Calculated properties

- trigonal C6GeSi5 [P31m]: DFT-LDA V/N 10 Å^3/atom
- monoclinic Ge3Si5 [Cm]: Tersoff (force field) V/N 22 Å^3/atom
- rhombohedral FePd (iron palladium) [R-3m]: MACE-MPA-0 (machine-learned potential) V/N 14 Å^3/atom
- monoclinic GeP (germanium monophosphide) [C2/m]: PBE+D3(BJ) V/N 20 Å^3/atom [experiment: volume = 20.75 Å³/atom (90 K, diffraction)]
- hexagonal AlHf [P-6m2]: SevenNet-0 (machine-learned potential) V/N 20 Å^3/atom
- trigonal SeTeZn2 [P3m1]: PET-MAD-S 1.6 (machine-learned potential) V/N 26 Å^3/atom
- orthorhombic AlAsGaP [Pmc21]: GGA-PBEsol V/N 21 Å^3/atom
- trigonal Au8KNa3 [P3m1]: PET-MAD-S 1.6 (machine-learned potential) V/N 21 Å^3/atom